Computed values

[MACE-MPA-0 (machine-learned potential)] FeCoNi4S8 (I-4m2), neutral Co-on-Ni antisite, 28-atom cell, from the pure elements: formation energy = -0.20 eV
[AM05] Co5Pd (P4/mmm), (110) surface, thickness t = 3.6 Å: net spin moment = 1.57 μ_B/atom
[DFT (r2SCAN)] CaCoMnGe2 (I-4m2), neutral Co vacancy, 25-atom cell, from the pure elements (remark: doubtful: the run may have ended in a false, metastable or unconverged electronic or spin state): formation energy = 0.61 eV
[DFT (r2SCAN)] Ba5Mg4Ga (P4/mmm): unit-cell parameter a = 4.248 Å, c = 22.23 Å, crystallographic density D_x = 3.533 g/cm^3, avg. NN distance r_NN = 3.708 Å, shortest nearest-neighbor distance = 3.562 Å
[DFT (r2SCAN)] Hg3ZnSTe3 (R3m), substitutional lithium impurity at the zinc site, 1-in-4 replacement: unit-cell parameter a = 8.876 Å, c = 10.94 Å, mean dopant–nearest-neighbour distance = 2.373 Å, relative change in volume per atom = -0.193 %
[r2SCAN+rVV10] Nb4VN5 (P-6m2), neutral hydrogen at an interstitial site, 40-atom cell, chemical potentials of the pure elements: formation energy = 0.73 eV
[hybrid DFT (HSE06)] Ba2Sr6Au (Fm-3m), (111) surface, thickness t = 7.0 Å: electron work function = 2.54 eV
[r2SCAN+D3(BJ)-ATM] ZrS2Br2, neutral Zr vacancy in a sheet, 30-atom cell: VBM depth below vacuum = 6.32 eV
[hybrid DFT (HSE06)] Ba3ZnN2O (P4/mmm), (110) surface, thickness t = 5.7 Å: computed direct band gap = 1.447 eV
[DFT (PBEsol)] CsSnSb (C2/m), (010) surface, 8.9 Å film: surface formation energy = 0.32 J/m²
[r2SCAN+D3(BJ)] HfTaSnSe6 (Cm), isolated sheet, 2-layer slab: avg. NN distance r_NN = 2.624 Å, thickness excluding van der Waals radii = 9.401 Å, average interlayer distance d = 6.176 Å
[hybrid DFT (HSE06)] InSiO3 (P-31m), (11-20) surface, 4.8 Å film: surface formation energy = 0.82 J/m²
[hybrid DFT (HSE06)] ordered In0.875Ga0.125As (Cmm2), neutral arsenic monovacancy (site 4 of 4), 32 atoms/cell: computed width of the largest electronic gap close to E_F = 0.819 eV, computed energy separation between the highest filled and lowest empty states = 0.000 eV
[PBEsol+DMFT] TiCo3Al2 (P4/mmm), (110) surface, thickness t = 4.1 Å: largest screened d-shell local moment in the paramagnetic phase = 0.510 μB, max. instantaneous d moment = 1.609 μB, quasiparticle mass renormalization = 1.623
[SevenNet-l3i5 (machine-learned potential)] IrPTe (Pmn2_1), (010) surface, thickness t = 9.8 Å: surface formation energy = 0.98 J/m²
[DFT (r2SCAN)] Hf4Bi3Sb5 (Fmm2): mean atomic volume = 25.2 Å^3/atom
[DFT (PBEsol)] FeCo2Ni2 (R-3m): lowest optical-branch frequency at the BZ center (negative for an imaginary mode) = 93.75 1/cm
[PET-OMAD-S (machine-learned potential)] LiScIrSb (F-43m): isotropic shear modulus μ (Hill approximation) = 56.85 GPa, Young's modulus (Voigt–Reuss–Hill average) = 147.7 GPa, elastic tensor component C11 = 161.7 GPa, elastic tensor component C12 = 103.2 GPa, elastic tensor component C44 = 88.54 GPa, Voigt-Reuss-Hill Poisson ratio ν_VRH = 0.299
[TM] ordered SbSe1.5S0.5 (Cm) (remark: doubtful: it includes the strain energy of another functional's geometry): formation energy referenced to the C2/m phases of SbSe2 and SbS2 = -1.268 meV/atom
[DFT (LDA)] Cr4SnS8 (F-43m) (remark: doubtful: it includes the strain energy of another functional's geometry): E_form = -0.70 eV atom⁻¹
[rVV10] ordered V3Sn0.5Ge0.5 (Pm-3), substitutional antimony impurity at the tin site, 1-in-4 replacement: DOS within ~0.4 eV of E_F = 1.303 states/eV per atom
[hybrid DFT (HSE06)] Cu3SbS4 (Pmn2_1), substitutional tin impurity at the copper site (site 2 of 2), 1-in-12 replacement: DOS within ~0.4 eV of E_F = 0.109 states/eV per atom
[hybrid DFT (HSE06)] Ga3PAs2, thin film exposing the (010) face, thickness ≈ 10 Å, indexed as {10-10} in the underlying hexagonal cell, Sb substituted for the outermost As: computed band-gap energy = 0.64 eV
[hybrid DFT (HSE06)] Ca3Mg4 (P6_3/m), (0001) surface, thickness t = 5.4 Å (remark: doubtful): DOS within ~0.2 eV of E_F = 1.085 states/eV per atom
[r2SCAN+SOC] Sr2Mg4SnGe3 (P-4m2), neutral Mg vacancy (site 2 of 3), 30-atom cell, from the pure elements: formation energy = 2.31 eV
[DFT (LDA)] Au2Cu2SnBi (I4mm), Ag substituting for Au (next to 1 Au, 4 Bi, 4 Cu and 1 Sn), 1 in 10: DOS within ~0.4 eV of E_F = 0.350 states/eV per atom
[SG4] BaSrAl4 (F-43m), Ca substituting for Sr, 1 in 4: substitution energy = -0.04 eV
[hybrid DFT (HSE06)] HfTiPdCu (P4mm), (110) surface, thickness t = 6.8 Å: computed band-gap energy = 0.00 eV
[DFT (PBEsol)] Sn3Ge3Se2S2Te2 (Cm): crystallographic density D_x = 5.932 g/cm^3, avg. NN distance r_NN = 2.707 Å, unit-cell parameter a = 17.85 Å, b-axis length = 4.084 Å, c = 8.252 Å, angle β between the conventional lattice vectors a and c = 102.0 °
[DFT (PBEsol)] RbMnCl2Br (I4/mcm): maximum site-projected spin moment = 4.303 μB
[r2SCAN+D3(BJ)] GeP (R-3m): mean atomic volume = 21.6 Å^3/atom; vs experiment: GeP (C2/m): volume = 20.75 Å³/atom (90 K, diffraction)
[HSE12] Cs2BaI4 (C2/m), (001) surface, thickness t = 9.3 Å: electron affinity = 1.50 eV